We ran vdW-DF2 on Cs₂GeCl₅Br [I4mm, #107] and found that its bulk modulus is 15 GPa.

We ran PET-OMAD-S (machine-learned potential) on In₂AlGaP₂Sb₂ [Cm, #8] and found that its shear modulus (Hill average) is 26.89 GPa, its Young's modulus (Hill average) is 69.61 GPa, its highest zone-centre vibration of the computed cell is 370.2 cm⁻¹, its energy of mixing from InAlPSb and InGaPSb in the Cm structure is -6.333 meV/atom, its Poisson's ratio (Hill average) is 0.294 and its Vickers hardness (empirical estimate) is 4.060 GPa.

When MgZnO₂ (magnesium zinc oxide) [Pmmn, #59] (external pressure of 8 GPa) is calculated with r²SCAN, the mean lattice thermal conductivity at 300 K is 19.10 W/(m K) and the mean lattice thermal conductivity at 300 K with a single isotope of each element is 19.55 W/(m K).

As measured, unstrained RuO2 (P42/mnm) has a plasma energy of 5.22 eV (Drude term of Drude-Lorentz fit, bulk). When ruthenium(IV) oxide [P4₂/mnm, #136] (under uniaxial strain of +1.5% in the [100] direction) is calculated with r²SCAN, the density of states within about 0.2 eV of the Fermi level is 0.510 states/eV per atom, the Drude plasma energy (mean over directions) is 3.448 eV, the resistivity times mean free path, ρλ (mean over directions) is 13.67 10⁻¹⁶ Ω m², the energy relative to the unstrained cell is 0.732 meV/atom and the uniaxial stress, positive in tension is 1.552 GPa.

When Ba3In2As4 [C2/c] is calculated with PBEsol (remark: doubtful), the mean electronic relative permittivity is 11.53 and the long-wavelength refractive index (mean over directions) is 3.396.

We ran PBEsol on Pd₃Se₂ (palladium selenide) [R32, #155] (external pressure of 2.5 GPa) and found that its volume is 17.9 Å³ per atom.

We ran AM05 on ScRhZnCd₃ intermetallic [R3m, #160] and found that its formation energy is -0.15 eV per atom.

When In₃Al₂P₄Sb [R3m, #160] (+4.5% biaxial strain parallel to (0001), zero out-of-plane strain) is calculated with PET-OMAD-S (machine-learned potential), the energy relative to the unstrained cell is 42.09 meV/atom and the mean in-plane stress, positive in tension is 5.481 GPa.

When ReRhCoSi (rhenium rhodium cobalt silicide) [F-43m, #216] is calculated with OFR2, the volume is 12.9 Å³ per atom.

As measured, GaSe (layered) has a band gap of 2.05 eV (300 K, direct). When GaSe [P63/mmc] (started as NiAs type) is calculated with PBEsol+D3(BJ), the calculated band gap is 0.00 eV.

When In₂Al₃GaP₄Sb₂ [Cm, #8] is calculated with r²SCAN, the formation energy is -0.37 eV per atom.

Measurements on Mg3Sb2 (P-3m1) find a volume of 26.18 Å³/atom (diffraction). We ran PBEsol on anti-La2O3-type Mg₃Sb₂ and found that its volume is 25.7 Å³ per atom.

We ran PBEsol on ilmenite-type calcium stannate (+2% biaxial strain parallel to (0001)) and found that its lowest optical phonon at the zone centre (negative if imaginary) is 149.3 cm⁻¹, its mean electronic relative permittivity is 4.013, its long-wavelength refractive index (mean over directions) is 2.003 and its birefringence (extraordinary less ordinary index) is -0.124.

We ran rVV10 on ZrWS₄ (zirconium tungsten sulfide) [Cm, #8] (remark: without LO-TO splitting) and found that its highest zone-center phonon is 377 cm⁻¹.

We ran PET-OMat-S (machine-learned potential) on L12 Pt₃Ag [Pm-3m, #221] (under uniaxial strain of +0.8% in the [001] direction) and found that its lowest optical phonon at the zone centre (negative if imaginary) is 108.7 cm⁻¹.

We ran r²SCAN on LaY₄ intermetallic [I4/m, #87] and found that its volume is 34.1 Å³ per atom.

When Pt₂BrCl₅I₂ [Cm, #8] is calculated with LDA (remark: doubtful: it includes the strain energy of another functional's geometry), the formation energy is -0.62 eV per atom.

We ran HSE06 on Cs₅H₃F₂ [C2/m, #12] (remark: doubtful) and found that its hole mass (harmonic mean over directions) is 1.909 m_e.

We ran HSE06 on Mg₄P₆As₁₂S [I-43m, #217] and found that its formation energy is -0.02 eV per atom.

We ran PBEsol on ScTaO4 [Cmc21] and found that its mean electronic relative permittivity is 4.973 and its long-wavelength refractive index (mean over directions) is 2.230.

When Sr₂CuZn intermetallic [R3m, #160] (at the lattice parameters of Sr₂PtZn) is calculated with LDA, the calculated band gap is 0.00 eV.

When TaNbB₄ (tantalum niobium boride) [Pmmm, #47] (superlattice period 1 + 1) is calculated with r²SCAN+rVV10, the density of states within about 0.4 eV of the Fermi level is 0.316 states/eV per atom.

In the lab, InPd (Pm-3m) shows a band gap of 0 eV (B2, a metal, no gap). We ran PBEsol on InPd intermetallic [Pm-3m, #221] and found that its calculated band gap is 0.00 eV.

In experiments on Ga2O3 (monoclinic beta, C2/m), the highest zone-centre phonon is 766.7 cm⁻¹ (single crystal, 300 K, Raman scattering). When bixbyite gallium(III) oxide is calculated with PBEsol (remark: without LO-TO splitting), the highest zone-center phonon is 695 cm⁻¹.

When Zr₃C₂ (zirconium carbide) [P-3m1, #164] is calculated with TM, the volume is 15.5 Å³ per atom.

We ran r²SCAN on Hf₃Ir₆Zn₂Ga intermetallic [Immm, #71] and found that its density of states within about 0.4 eV of the Fermi level is 0.264 states/eV per atom.

When Y₃CuAl₅ intermetallic [P-62m, #189] is calculated with LDA, the density of states within about 0.2 eV of the Fermi level is 0.413 states/eV per atom.

Experiment gives ZnAu (CsCl type, Pm-3m) a band gap of 0 eV (a metal, no gap). We ran PBEsol on ZnAu intermetallic [P-3m1, #164] (superlattice period 3 + 3) and found that its calculated band gap is 0.00 eV.

When RhPtAs (rhodium platinum arsenide) [F-43m, #216] is calculated with vdW-DF3-opt1, the volume is 16.2 Å³ per atom.

We ran r²SCAN on RaSnF₆ (radium tin fluoride) [R-3, #148] (external pressure of 3 GPa) and found that its change in volume is -5.986 %.

We ran MACE-MPA-0+D3(BJ) (machine-learned potential) on Mg₂CdZnO₄ (magnesium cadmium zinc oxide) [I-42m, #121] and found that its shear modulus (Hill average) is 34.28 GPa, its Young's modulus (Hill average) is 93.29 GPa, its elastic constant C11 is 139.1 GPa, its elastic constant C12 is 101.8 GPa, its elastic constant C13 is 100.9 GPa and its elastic constant C33 is 122.8 GPa.

We ran PBEsol on SnGe₃C₂ [P3m1, #156] (+0.8% biaxial strain parallel to (0001)) (remark: without LO-TO splitting) and found that its highest zone-center phonon is 640 cm⁻¹.